Computed values

crystal; case; functional; calculated widest gap near the Fermi level [eV]; calculated gap between filled and empty levels [eV]; expt.
monoclinic Cu2SiS3; In substituting for Si (InSi), site fraction 1/6; DFT-r2SCAN; 1.478; 0.000; undoped Cu2SiS3 (Cc): band gap 2.56 eV (powder)